According to hybrid DFT (HSE06), Hf$_{2}$Mn$_{3}$Fe (R$\bar{3}$m) (+2% uniaxial strain along [0001], other dimensions held) has a density of states within about 0.2 eV of the Fermi level of 0.348 states/eV per atom, a spin polarisation near the Fermi level of 48.02 % and a largest spin moment on one atom of 3.858 μB.

At the rVV10 level, Mo2STe3 (P-3m1) (-1% biaxial strain in the (0001) plane) shows a lowest optical phonon at the zone centre (negative if imaginary) of 14.66 cm⁻¹.

According to HSE12, MgCd2ZnTe4 (Pmm2) has an elastic Debye temperature of 185.6 K.

At the r2SCAN+rVV10 level, Fe$_{2}$Ga$_{2}$S$_{5}$ (P$\bar{3}$m1) (-1.2% uniaxial strain along [11-20]) (remark: not the ground state) shows a mean transverse strain of 0.530 %.

At the MS2 level, LiRuGa$_{2}$ (Fm$\bar{3}$m) shows a formation energy of -0.4 eV per atom.

According to DFT (r2SCAN), MnRu$_{2}$As (Fm$\bar{3}$m) has a density of 10.23 g/cm³, a mean distance to the nearest neighbour of 2.597 Å, a lattice constant a of 5.997 Å and a mean distance from the As site to its 8 nearest neighbours of 2.597 Å.

At the DFT (r2SCAN) level, Li$_{2}$TiO$_{3}$ (Cmmm) shows a lowest optical phonon at the zone centre (negative if imaginary) of -125.0 cm⁻¹.

According to r2SCAN+rVV10, Zr3SSeTe4 (P3m1) (-2% biaxial strain in the (0001) plane) has a lattice constant a of 3.820 Å, a lattice constant c of 19.89 Å, a density of 5.912 g/cm³, a mean distance to the nearest neighbour of 2.769 Å, a shortest distance from S to its first shell of neighbours of 2.560 Å and a longest distance from S to its first shell of neighbours of 2.560 Å.

According to vdW-DF-C09, La$_{2}$Al$_{2}$Se$_{3}$S (Pm) has a hole mass (harmonic mean over directions) of 0.509 m_e.

According to DFT (r2SCAN), MgHf$_{3}$P$_{4}$ (Pm$\bar{3}$m) (remark: without LO-TO splitting) has a highest zone-center phonon frequency of 337 cm⁻¹.

According to DFT (PBEsol), Ir$_{4}$Ga$_{3}$Zn (P4/mmm) has a density of 15.89 g/cm³, a mean distance to the nearest neighbour of 2.585 Å, a lattice constant a of 3.010 Å, a lattice constant c of 12.04 Å and a mean distance from the Zn site to its 8 nearest neighbours of 2.620 Å.

At the HSEsol level, Au2CuAl (P4/mmm) shows a density of states within about 0.2 eV of the Fermi level of 0.204 states/eV per atom and a mean Fermi velocity of 13.79 10⁵ m/s.

According to MS-B86bl, NiPt3Si8 (Pm-3m) has a volume of 15 Å³ per atom.

According to HSEsol, Ta$_{2}$PtPd (Cmmm) has a density of states within about 0.2 eV of the Fermi level of 0.459 states/eV per atom, a mean Fermi velocity of 6.898 10⁵ m/s, a shear modulus (Hill average) of 115.8 GPa, a Young's modulus (Hill average) of 303.1 GPa, a Poisson's ratio (Hill average) of 0.308 and a longitudinal speed of sound in a polycrystal of 4.874 km/s.

At the hybrid DFT (HSE06) level, CaNi2Cd (R-3m) (on the lattice of BaNi2Cd) shows a calculated band gap of 0.0 eV.

According to HSE12s, RbFeSe$_{2}$ (C2/c) (+1.6% biaxial strain in the (010) plane, other dimensions held) has a largest spin moment on one atom of 3.894 μB. As measured, unstrained RbFeSe2 (C2/c) has an ordered moment of 2.66 μB (powder, for Fe, neutron diffraction).